[r2SCAN] Co3Fe in Pm-3m, cubic: volume = 11.1 Å³/atom
[r2SCAN] BaCaN3Ta in Cc, monoclinic: volume = 18.8 Å³/atom
[r2SCAN] Bi3SZr5 in P63/mcm, hexagonal: volume = 22.1 Å³/atom
[HSEsol] BeLa2O4 in Pnma, orthorhombic: volume = 14.8 Å³/atom
[r2SCAN] KZnGa3P4 in R3m: volume = 21.4 Å³/atom
[r2SCAN] AlO3Sc in R3c, rhombohedral: volume = 9.8 Å³/atom; vs experimental value: AlO3Sc (Pnma): volume = 9.30 Å³/atom (293 K, diffraction)
[r2SCAN] Bi2La5O6 in I4/mmm, tetragonal: volume = 22.9 Å³/atom
[r2SCAN+D4] GaGeSe in R-3m, rhombohedral: volume = 24.1 Å³/atom
[rev-vdW-DF2] As2Cl2Zn in P2/m, monoclinic: volume = 25.4 Å³/atom
[r2SCANh] NaNbO2 in P63/mmc: volume = 10.8 Å³/atom; vs experimental value: volume = 11.01 Å³/atom (diffraction)
[PBEsol] SrCu2Al in P63/mmc: volume = 20.6 Å³/atom
[r2SCAN] Ba4Ir3LiN6 in Im-3m, cubic: volume = 20.2 Å³/atom
[r2SCAN] Ca3Sc4O8 in P4332: volume = 12.6 Å³/atom
[r2SCAN] MgV2N3 in P63/mmc: volume = 8.8 Å³/atom
[r2SCAN] Ba4MnNb3O12 in Im-3m, cubic: volume = 13.9 Å³/atom
[r2SCAN] AlCuSe4Zn2 in I-42m, tetragonal: volume = 22.2 Å³/atom